Simulation summary

According to DFT (LDA), NbHfPb$_2$O$_6$ [P4/mmm] has a lattice parameter a of 4.043 angstrom, a lattice constant c of 8.100 angstrom, a volumetric mass density of 9.805 g cm⁻³, a mean nearest-neighbour distance of 2.178 angstrom, a minimum first-shell coordination distance d$_{min}$ of Hf of 2.021 angstrom and a distance from Hf to its farthest first-shell neighbor of 2.056 angstrom.

At the PBE+D3(BJ) level, BiSb$_{3}$Se$_{2}$Te$_{4}$ [R3m, No. 160] shows a lattice parameter a of 4.222 angstrom, a lattice constant c of 58.52 angstrom, a volumetric mass density of 6.852 g cm⁻³ and a mean nearest-neighbour distance of 2.972 angstrom.

According to r²SCAN+D3(BJ), α-AuO$_{2}$F$_{6}$ (P = 4.5 GPa) has a lattice parameter a of 4.578 angstrom, a cell parameter along the b axis of 4.736 angstrom, a lattice constant c of 4.840 angstrom, a volumetric mass density of 5.681 g cm⁻³, a mean nearest-neighbour distance of 1.746 angstrom and a minimum first-shell coordination distance d$_{min}$ of O of 1.163 angstrom. When AuO2F6 (P-1) is measured, a = 4.933, b = 4.973, c = 5.006 Å (diffraction, on the paper's own axes).

At the DFT (PBEsol) level, FeB [Pnma] (-1% biaxial strain in the (010) plane) shows a lattice parameter a of 5.266 angstrom, a cell parameter along the b axis of 2.975 angstrom, a lattice constant c of 3.919 angstrom, a volumetric mass density of 7.210 g cm⁻³, a mean nearest-neighbour distance of 1.950 angstrom and a minimum first-shell coordination distance d$_{min}$ of Fe of 2.096 angstrom. Experiment gives FeB (Pnma) a = 5.501, b = 2.948, c = 4.06 Å (powder X-ray diffraction, on the paper's own axes). Experiment gives unstrained FeB (Pnma) a density of 6.75 g/cm³.

At the DFT (PBE) level, Na$_{2}$TaNbO$_{6}$ [R3, No. 146] ((0001) plane strained biaxially by -1.5%) shows a lattice parameter a of 5.302 angstrom, a lattice constant c of 16.06 angstrom, a volumetric mass density of 5.300 g cm⁻³, a mean nearest-neighbour distance of 1.998 angstrom, a minimum first-shell coordination distance d$_{min}$ of Na of 2.355 angstrom and a distance from Na to its farthest first-shell neighbor of 2.508 angstrom.

At the DFT (PBEsol) level, KLaZr$_{2}$O$_{6}$ [Pmm2, No. 25] shows a lattice parameter a of 4.084 angstrom, a cell parameter along the b axis of 8.282 angstrom, a lattice constant c of 4.122 angstrom, a volumetric mass density of 5.436 g cm⁻³, a mean nearest-neighbour distance of 2.174 angstrom and a minimum first-shell coordination distance d$_{min}$ of K of 2.854 angstrom.

At the PBE+U level, GdAu$_{2}$Sb$_{2}$ [P2$_{1}$/m, No. 11] shows a lattice parameter a of 4.656 angstrom, a cell parameter along the b axis of 4.558 angstrom, a lattice constant c of 12.02 angstrom and an angle between the a and c axes of the conventional cell of 98.70 deg.

At the DFT (PBEsol) level, MgZnO$_{2}$ [C2, No. 5] shows a lattice parameter a of 4.574 angstrom, a cell parameter along the b axis of 13.60 angstrom, a lattice constant c of 4.574 angstrom, a volumetric mass density of 4.260 g cm⁻³, a mean nearest-neighbour distance of 1.970 angstrom and an angle between the a and c axes of the conventional cell of 90.01 deg.

According to DFT (PBE), La$_{2}$Co$_{3}$ [Cmce, No. 64] (uniaxially strained by +3% along [100]) has a lattice parameter a of 4.912 angstrom, a cell parameter along the b axis of 10.41 angstrom, a lattice constant c of 7.514 angstrom, a volumetric mass density of 7.856 g cm⁻³, a mean nearest-neighbour distance of 2.616 angstrom and a minimum first-shell coordination distance d$_{min}$ of Co of 2.440 angstrom. Measurements on La2Co3 (Cmce) find a = 4.853, b = 10.35, c = 7.801 Å (diffraction, on the paper's own axes).

At the PBE+D3(BJ) level, GaB5N4P2 [Amm2] (at 1 GPa) shows a lattice parameter a of 6.538 angstrom, a cell parameter along the b axis of 2.820 angstrom, a lattice constant c of 15.14 angstrom, a volumetric mass density of 2.876 g cm⁻³, a mean nearest-neighbour distance of 1.559 angstrom and a minimum first-shell coordination distance d$_{min}$ of N of 1.384 angstrom.

At the DFT (PBEsol) level, Zn$_{2}$Ga$_{3}$AlO$_{8}$ [R$\bar{3}$m, No. 166] shows a lattice parameter a of 5.877 angstrom, a lattice constant c of 14.28 angstrom, a volumetric mass density of 5.770 g cm⁻³, a mean nearest-neighbour distance of 1.952 angstrom, a minimum first-shell coordination distance d$_{min}$ of O of 1.933 angstrom and a distance from O to its farthest first-shell neighbor of 1.998 angstrom.

At the DFT (PBE) level, Sm2TiAlO6 [P4/mmm] shows a lattice parameter a of 3.861 angstrom, a lattice constant c of 7.670 angstrom, a volumetric mass density of 6.847 g cm⁻³, a mean nearest-neighbour distance of 2.059 angstrom, a minimum first-shell coordination distance d$_{min}$ of O of 1.887 angstrom and a distance from O to its farthest first-shell neighbor of 1.949 angstrom.

At the DFT (PBEsol) level, Cd$_{4}$MnSe$_{5}$ [R3m, No. 160] (P = 1 GPa) shows a lattice parameter a of 4.251 angstrom, a lattice constant c of 51.75 angstrom, a volumetric mass density of 5.534 g cm⁻³, a mean nearest-neighbour distance of 2.581 angstrom, a minimum first-shell coordination distance d$_{min}$ of Mn of 2.479 angstrom and a distance from Mn to its farthest first-shell neighbor of 2.537 angstrom.

According to DFT (r2SCAN), HfTi6N7 [C2/m] (-0.8% uniaxial strain along [001]) has a lattice parameter a of 13.26 angstrom, a cell parameter along the b axis of 3.035 angstrom, a lattice constant c of 7.369 angstrom, a volumetric mass density of 6.808 g cm⁻³, a mean nearest-neighbour distance of 2.107 angstrom and a minimum first-shell coordination distance d$_{min}$ of N of 2.070 angstrom.

At the DFT (PBEsol) level, Au$_{5}$Sb [R32, No. 155] ((0001) plane strained biaxially by -1.6%) shows a lattice parameter a of 5.102 angstrom, a lattice constant c of 14.35 angstrom, a volumetric mass density of 17.04 g cm⁻³, a mean nearest-neighbour distance of 2.900 angstrom and a lattice strain Δd/d$_{0}$ of the (0001) planes of 2.390 %.

According to DFT (PBEsol), HfZr$_{2}$Nb$_{2}$N$_{5}$ [Cm, No. 8] (uniaxially strained by +3% along [010]) has a lattice parameter a of 10.37 angstrom, a cell parameter along the b axis of 3.251 angstrom, a lattice constant c of 7.714 angstrom, a volumetric mass density of 9.027 g cm⁻³, a mean nearest-neighbour distance of 2.191 angstrom and a minimum first-shell coordination distance d$_{min}$ of Hf of 2.158 angstrom.

According to DFT (PBEsol), In$_{2}$PSb [P$\bar{4}$m2, No. 115] has a lattice parameter a of 4.382 angstrom, a lattice constant c of 6.208 angstrom, a volumetric mass density of 5.327 g cm⁻³ and a mean nearest-neighbour distance of 2.643 angstrom.

According to DFT (PBEsol), MnFe2Ni5 [C222] has a lattice parameter a of 4.922 angstrom, a cell parameter along the b axis of 7.122 angstrom, a lattice constant c of 4.954 angstrom, a volumetric mass density of 8.799 g cm⁻³, a mean nearest-neighbour distance of 2.446 angstrom and a minimum first-shell coordination distance d$_{min}$ of Mn of 2.461 angstrom.

At the DFT (LDA) level, ScAlN$_{2}$ [R$\bar{3}$m, No. 166] ((0001) plane strained biaxially by +2%) shows a lattice parameter a of 3.062 angstrom, a lattice constant c of 29.14 angstrom, a volumetric mass density of 4.210 g cm⁻³, a mean nearest-neighbour distance of 2.130 angstrom, a minimum first-shell coordination distance d$_{min}$ of N of 2.087 angstrom and a distance from N to its farthest first-shell neighbor of 2.194 angstrom.

At the DFT (PBEsol) level, InGeSbTe$_{4}$ [I$\bar{4}$m2, No. 119] shows a lattice parameter a of 5.985 angstrom, a lattice constant c of 11.76 angstrom, a volumetric mass density of 6.463 g cm⁻³, a mean nearest-neighbour distance of 2.952 angstrom, a minimum first-shell coordination distance d$_{min}$ of Sb of 2.992 angstrom and a distance from Sb to its farthest first-shell neighbor of 3.014 angstrom. Experimentally, InGeSbTe4 (trigonal) has a density of 6.4722 g/cm³ (X-ray density from lattice parameters).

According to DFT (PBE), In3GaS6 [R3] (+0.75% uniaxial strain along [11-20]) has a lattice parameter a of 6.546 angstrom, a lattice constant c of 17.58 angstrom, a volumetric mass density of 4.606 g cm⁻³, a mean nearest-neighbour distance of 2.525 angstrom, a minimum first-shell coordination distance d$_{min}$ of Ga of 2.442 angstrom and a distance from Ga to its farthest first-shell neighbor of 2.600 angstrom.

According to PBE+D3(BJ), Hf$_{2}$S$_{2}$SeTe [P3m1, No. 156] has a lattice parameter a of 3.678 angstrom, a lattice constant c of 12.21 angstrom, a volumetric mass density of 7.289 g cm⁻³ and a mean nearest-neighbour distance of 2.633 angstrom.

At the DFT (PBE) level, PdAg$_{2}$Cu$_{3}$Sn$_{2}$ [Pm, No. 6] shows a lattice parameter a of 5.061 angstrom, a cell parameter along the b axis of 4.590 angstrom, a lattice constant c of 5.693 angstrom, a volumetric mass density of 9.420 g cm⁻³, a mean nearest-neighbour distance of 2.771 angstrom and an angle between the a and c axes of the conventional cell of 91.03 deg.

At the DFT (PBEsol) level, PbCd$_{3}$S$_{2}$Se$_{2}$ [Cm, No. 8] ((100) plane strained biaxially by -2%) shows a lattice parameter a of 15.41 angstrom, a cell parameter along the b axis of 4.167 angstrom, a lattice constant c of 7.311 angstrom, a volumetric mass density of 5.748 g cm⁻³, a mean nearest-neighbour distance of 2.594 angstrom and a minimum first-shell coordination distance d$_{min}$ of Se of 2.597 angstrom.

At the DFT (PBE) level, spinel silicon nitride (P = 4 GPa) shows a lattice parameter a of 7.775 angstrom, a volumetric mass density of 3.964 g cm⁻³, a mean nearest-neighbour distance of 1.813 angstrom, a minimum first-shell coordination distance d$_{min}$ of N of 1.783 angstrom, a distance from N to its farthest first-shell neighbor of 1.888 angstrom and a volumetric change of -1.317 %. When Si3N4 (cubic spinel (gamma), Fd-3m) at ambient pressure is measured, a = 7.738 Å (powder, quoted from earlier experiment). When Si3N4 (γ (cubic spinel), Fd-3m) at ambient pressure is measured, the density is 4.012 g/cm³ (polycrystal).

At the DFT (PBE) level, LiSbTi$_{2}$S$_{6}$ [R3, No. 146] (uniaxially strained by +1.5% along [0001]) shows a lattice parameter a of 6.253 angstrom, a lattice constant c of 18.11 angstrom, a volumetric mass density of 3.387 g cm⁻³, a mean nearest-neighbour distance of 2.430 angstrom, a minimum first-shell coordination distance d$_{min}$ of S of 2.370 angstrom and a distance from S to its farthest first-shell neighbor of 2.825 angstrom.

At the DFT (PBE) level, Zr$_{4}$C$_{3}$N [R$\bar{3}$m, No. 166] ((10$\bar{1}$0) plane strained biaxially by -0.8%) shows a lattice parameter a of 3.320 angstrom, a lattice constant c of 32.16 angstrom, a volumetric mass density of 6.776 g cm⁻³, a mean nearest-neighbour distance of 2.307 angstrom, a minimum first-shell coordination distance d$_{min}$ of Zr of 2.285 angstrom and a distance from Zr to its farthest first-shell neighbor of 2.383 angstrom.

At the DFT (PBEsol) level, CeAuSn [P6$_{3}$mc, No. 186] (uniaxially strained by -1% along [0001]) shows a lattice parameter a of 4.745 angstrom, a lattice constant c of 7.329 angstrom, a volumetric mass density of 10.59 g cm⁻³, a mean nearest-neighbour distance of 2.895 angstrom, a minimum first-shell coordination distance d$_{min}$ of Ce of 3.059 angstrom and a distance from Ce to its farthest first-shell neighbor of 3.664 angstrom. Measurements on unstrained CeAuSn (P63mc) find a = 4.727, c = 7.716 Å (diffraction).

At the DFT (r2SCAN) level, BaHgPb [C2/m, No. 12] ((001) plane strained biaxially by +1.5%) shows a lattice parameter a of 12.40 angstrom, a cell parameter along the b axis of 5.408 angstrom, a lattice constant c of 8.606 angstrom, a volumetric mass density of 8.830 g cm⁻³, a mean nearest-neighbour distance of 3.215 angstrom and a minimum first-shell coordination distance d$_{min}$ of Pb of 3.104 angstrom.

According to DFT (PBE), YAlO$_{3}$ (yttrium orthoaluminate) [R$\bar{3}$c, No. 167] ((0001) plane strained biaxially by +1%) has a lattice parameter a of 5.352 angstrom, a lattice constant c of 12.68 angstrom, a volumetric mass density of 5.191 g cm⁻³, a mean nearest-neighbour distance of 1.986 angstrom, a minimum first-shell coordination distance d$_{min}$ of Y of 2.257 angstrom and a distance from Y to its farthest first-shell neighbor of 2.257 angstrom. In experiments on unstrained YAlO3 (perovskite, Pnma), the density is 5.37 g/cm³ (single crystal).

According to DFT (PBE), cubic perovskite PbSnO3 [Pm-3m] has a lattice parameter a of 4.126 angstrom, a volumetric mass density of 8.838 g cm⁻³ and a mean nearest-neighbour distance of 2.234 angstrom. In experiments on PbSnO3 (phase not stated), the density is 8.1 g/cm³.

At the DFT (PBEsol) level, ScAlO$_{3}$ (scandium aluminate) [I4/mcm, No. 140] shows a lattice parameter a of 5.104 angstrom, a lattice constant c of 7.165 angstrom, a volumetric mass density of 4.267 g cm⁻³ and a mean nearest-neighbour distance of 1.909 angstrom. In experiments on ScAlO3 (perovskite, Pnma), the density is 4.28 g/cm³.